DFT results

| Compound | Symmetry | experimental value | Method | Remark | Result |
|---|---|---|---|---|---|
| NiVO4 | C2/m | - | HSE06 | - | K$_{HSE06}$ 131 GPa; shear modulus calculated with the HSE06 hybrid functional 66 GPa; Young's modulus calculated with HSE06 170 GPa |
| Magnéli phase V$_{5}$O$_{9}$ | - | - | HSE06 | - | K$_{HSE06}$ 193.2 GPa; shear modulus calculated with the HSE06 hybrid functional 95 GPa; Young's modulus calculated with HSE06 246 GPa |
| chalcopyrite AgGaS$_{2}$ | - | bulk modulus = 60 GPa (isothermal, static compression), shear modulus = 19 GPa, Young's modulus = 52 GPa | HSE06+D3 | - | K$_{HSE06}$ 73 GPa; shear modulus calculated with the HSE06 hybrid functional 20 GPa; Young's modulus calculated with HSE06 56 GPa; v$_{m}$ 2.318 km/s; minimum shear modulus 12.3 GPa |
| La$_{2}$MgNiO$_{6}$ | R-3 | - | HSE06 | - | K$_{HSE06}$ 167.8 GPa; shear modulus calculated with the HSE06 hybrid functional 75 GPa; Young's modulus calculated with HSE06 195 GPa |
| inverse perovskite Eu$_{3}$SnO | - | - | HSE06 | - | K$_{HSE06}$ 50 GPa; shear modulus calculated with the HSE06 hybrid functional 40 GPa; Young's modulus calculated with HSE06 95 GPa |
| TlNbO$_{4}$ | P2/c | - | HSE06 | - | K$_{HSE06}$ 157.5 GPa; shear modulus calculated with the HSE06 hybrid functional 49 GPa; Young's modulus calculated with HSE06 133 GPa |
| KNa3Al4Si4O16 | P21 | KNa3Al4Si4O16 (nepheline, P63): bulk modulus = 48.9 GPa (298 K, adiabatic), shear modulus = 30.7 GPa (298 K) | HSE06 | - | K$_{HSE06}$ 49 GPa; shear modulus calculated with the HSE06 hybrid functional 43 GPa; Young's modulus calculated with HSE06 100 GPa |
| CaZn$_{2}$N$_{2}$ | P-3m1 | - | HSE06 | - | K$_{HSE06}$ 132.3 GPa; shear modulus calculated with the HSE06 hybrid functional 91 GPa; Young's modulus calculated with HSE06 222 GPa |
| CaAg$_{2}$O$_{4}$ | I4$_{1}$/a | - | HSE06 | - | K$_{HSE06}$ 108.1 GPa; shear modulus calculated with the HSE06 hybrid functional 51 GPa; Young's modulus calculated with HSE06 133 GPa |
| stannite Cu$_{2}$CdSiTe$_{4}$ | I-42m | - | HSE06+D3 | - | K$_{HSE06}$ 60 GPa; shear modulus calculated with the HSE06 hybrid functional 24 GPa; Young's modulus calculated with HSE06 62 GPa; v$_{m}$ 2.214 km/s; minimum shear modulus 14.2 GPa |
| defect chalcopyrite CdIn2Te4 | I-4 | - | HSE06+D3 | - | K$_{HSE06}$ 32 GPa; shear modulus calculated with the HSE06 hybrid functional 17 GPa; Young's modulus calculated with HSE06 43 GPa; v$_{m}$ 1.852 km/s; minimum shear modulus 9.4 GPa |
| Ga2MoO6 | P42/mnm | - | HSE06 | - | K$_{HSE06}$ 220 GPa; shear modulus calculated with the HSE06 hybrid functional 106 GPa; Young's modulus calculated with HSE06 274 GPa |
| Ag$_{2}$HgGeSe$_{4}$ | P1 | - | HSE06 | relaxed again into space group I-4 | K$_{HSE06}$ 49 GPa; shear modulus calculated with the HSE06 hybrid functional 15 GPa; Young's modulus calculated with HSE06 42 GPa |
| CaCuSF | P4/nmm | - | HSE06 | - | K$_{HSE06}$ 76.6 GPa; shear modulus calculated with the HSE06 hybrid functional 38 GPa; Young's modulus calculated with HSE06 99 GPa |
| Ag2InBO4 | I-4 | - | HSE06 | - | K$_{HSE06}$ 127 GPa; shear modulus calculated with the HSE06 hybrid functional 23 GPa; Young's modulus calculated with HSE06 64 GPa |
| Cu$_{2}$ZnIn$_{2}$S$_{5}$ | Cm | - | HSE06 | - | K$_{HSE06}$ 68.6 GPa; shear modulus calculated with the HSE06 hybrid functional 28 GPa; Young's modulus calculated with HSE06 75 GPa |
| ordered CdTe$_{0.5}$Se$_{0.5}$ | P-4m2 | - | HSE06 | - | K$_{HSE06}$ 45 GPa; shear modulus calculated with the HSE06 hybrid functional 15 GPa; Young's modulus calculated with HSE06 42 GPa; v$_{m}$ 1.87 km/s; minimum shear modulus 9.3 GPa |
| Cd$_{2}$ZnTe$_{2}$Se | Cmc2$_{1}$ | - | HSE06+D3 | - | K$_{HSE06}$ 52 GPa; shear modulus calculated with the HSE06 hybrid functional 17 GPa; Young's modulus calculated with HSE06 46 GPa; v$_{m}$ 1.92 km/s; minimum shear modulus 13.8 GPa |
| Ba3Si4P6 | P21/m | - | HSE06 | - | K$_{HSE06}$ 55 GPa; shear modulus calculated with the HSE06 hybrid functional 34 GPa; Young's modulus calculated with HSE06 85 GPa |
| ordered AgAlTe$_{1.5}$S$_{0.5}$ | C2 | - | HSE06+D3 | - | K$_{HSE06}$ 55 GPa; shear modulus calculated with the HSE06 hybrid functional 17 GPa; Young's modulus calculated with HSE06 47 GPa; v$_{m}$ 2.038 km/s; minimum shear modulus 9.6 GPa |
| CaB2C6 | Fmm2 | - | HSE06 | - | K$_{HSE06}$ 140 GPa; shear modulus calculated with the HSE06 hybrid functional 89 GPa; Young's modulus calculated with HSE06 221 GPa |
| Magnéli phase V$_{4}$O$_{7}$ | - | - | HSE06 | - | K$_{HSE06}$ 222.9 GPa; shear modulus calculated with the HSE06 hybrid functional 99 GPa; Young's modulus calculated with HSE06 259 GPa |
| ordered Mg$_{0.25}$Zn$_{0.75}$Te | I-42m | - | HSE06 | - | K$_{HSE06}$ 45 GPa; shear modulus calculated with the HSE06 hybrid functional 21 GPa; Young's modulus calculated with HSE06 53 GPa |
| SrBi$_{2}$O$_{6}$ | P-31m | - | HSE06 | - | K$_{HSE06}$ 83.9 GPa; shear modulus calculated with the HSE06 hybrid functional 39 GPa; Young's modulus calculated with HSE06 101 GPa |
| Zn$_{2}$TiO$_{4}$ | P4$_{3}$22 | Zn2TiO4 (alloy, Fd-3m): bulk modulus = 162 GPa (synchrotron XRD in a diamond-anvil cell) | HSE06 | - | K$_{HSE06}$ 177 GPa; shear modulus calculated with the HSE06 hybrid functional 69 GPa; Young's modulus calculated with HSE06 184 GPa |
| HfTa$_{2}$B$_{4}$ | Immm | - | HSE06 | - | K$_{HSE06}$ 290 GPa; shear modulus calculated with the HSE06 hybrid functional 246 GPa; Young's modulus calculated with HSE06 575 GPa |
| β-Mg3As2 | P-3m1 | - | HSE06 | - | K$_{HSE06}$ 58.1 GPa; shear modulus calculated with the HSE06 hybrid functional 25 GPa; Young's modulus calculated with HSE06 65 GPa |
| sillenite-type Bi$_{12}$TiO$_{20}$ | - | - | HSE06 | - | K$_{HSE06}$ 56 GPa; shear modulus calculated with the HSE06 hybrid functional 27 GPa; Young's modulus calculated with HSE06 69 GPa |
| SrGeSe$_{2}$ | Cc | - | HSE06 | - | K$_{HSE06}$ 28.6 GPa; shear modulus calculated with the HSE06 hybrid functional 13 GPa; Young's modulus calculated with HSE06 35 GPa |
| Ag$_{2}$GaBO$_{4}$ | I-4 | - | HSE06 | - | K$_{HSE06}$ 146 GPa; shear modulus calculated with the HSE06 hybrid functional 42 GPa; Young's modulus calculated with HSE06 115 GPa |
| ordered Ba$_{1.5}$Sr$_{0.5}$NF | Cm | - | HSE06 | - | K$_{HSE06}$ 49.6 GPa; shear modulus calculated with the HSE06 hybrid functional 22 GPa; Young's modulus calculated with HSE06 58 GPa |
| CaAlSi$_{2}$ | P-3m1 | - | HSE06 | - | K$_{HSE06}$ 62.7 GPa; shear modulus calculated with the HSE06 hybrid functional 39 GPa; Young's modulus calculated with HSE06 96 GPa |